First-principles data

Within r2SCAN, harmonic, CdLaO (P4/nmm, #129) is found to have a lowest optical phonon at Γ (negative if imaginary) by r2SCAN of 45 cm⁻¹, a highest phonon at Γ without the LO shift by r2SCAN of 428 cm⁻¹, a lowest phonon among the waves that double the cell (negative if imaginary) by r2SCAN of -5 cm⁻¹ and a top of the phonon spectrum by r2SCAN of 517 cm⁻¹.
Ag2BeGeSe4 (I-4) was studied in HSE06, where its calculated least direct gap equals 1.73 eV and its calculated band gap with spin-orbit coupling equals 1.67 eV.
Within r2SCAN+rVV10, TiBa$_{15}$P$_{48}$ (P1, #1) (remark: the magnetic order is undecided) is found to have a largest atomic moment of 1.33 μB, a magnetisation of 0.01 T and a lead of parallel spins over the best other order of 0.0 meV per magnetic atom.
Cu2HgSnTe2Se2 (C2) was studied in the study of doping limits (r2SCAN, against HSE06's band edges), where its n-type doping limit below the conduction-band bottom equals -0.12 eV and its p-type doping limit above the valence-band top equals -0.01 eV.
Nb$_2$B (I4/mcm, #140) was studied in r2SCAN, where its energy of formation equals -0.50 eV/atom.
Within r2SCAN, the (101) surface of Hf2Ti3Si4 (P21/c) is found to have a surface energy of 2.35 J/m2.
Within r2SCAN+U, the (110) surface of CuCrTeO6 (P42nm) is found to have a work function of 6.77 eV.
Within RPBE, the (001) surface of Hf3Se2 (I4/mmm) is found to have an adsorption energy of H by RPBE of 0.75 eV.
Within r2SCAN, VO$_5$As (P2$_1$/c, #14) is found to have a volume of 12.2 Å³/atom. In experiments on it, the volume is 11.92 Å³/atom (298 K, diffraction).
The (210) surface of SrCaTi2O6 (Pmc21) was studied in r2SCAN, where its surface energy equals 1.23 J/m2.
Hf2Cr2C3 (C2/m) was studied in r2SCAN, where its volume equals 11.8 Å³/atom.
Within r2SCAN+rVV10, BiErTe$_3$ (R3m, #160) is found to have a density of 7.41 g/cm³ and an energy above competing phases of 24 meV/atom.